DFT results

rubidium hydride (space group Pm-3m)
functional: r2SCAN
volume: 22.8 A^3/atom
experiment: RbH (Fm-3m): volume 27.50 Å³/atom (diffraction)

Na2PdH4 (space group I4/mmm)
functional: HSE06
volume: 13.2 A^3/atom

Sc3Pd4 (space group R-3)
functional: r2SCAN
volume: 17.4 A^3/atom

orthorhombic magnesium germanium nitride
functional: r2SCAN
volume: 11.7 A^3/atom

Cs2V2HBr5 (space group Amm2)
functional: r2SCAN+U
volume: 31.1 A^3/atom

Hf9Re4Cu (space group P6_3/mmc)
functional: r2SCAN
volume: 19.3 A^3/atom

NiAs-type aluminum phosphide (space group P6_3/mmc)
functional: r2SCAN
volume: 16.0 A^3/atom

KMgP (space group P4/nmm)
functional: r2SCAN
volume: 24.9 A^3/atom